| crystal | symmetry | case | method | remark | magnetic moment [Bohr magnetons per atom] | experiment |
|---|---|---|---|---|---|---|
| CrN (chromium nitride) | #139 | (001) biaxial strain, ε = +1.2% | GGA-PBE | - | 0.0 | - |
| FePd intermetallic | #221 | - | AM05 | not the ground state | 1.7 | Fe0.5Pd0.5 (alloy, Fm-3m): saturation moment per atom = 1.604 μB |
| HfTaFe4 intermetallic | #186 | - | LDA | - | 0.8 | - |
| SrCaPbFeO6 | F-43m | - | GGA-PBE | - | 0.4 | - |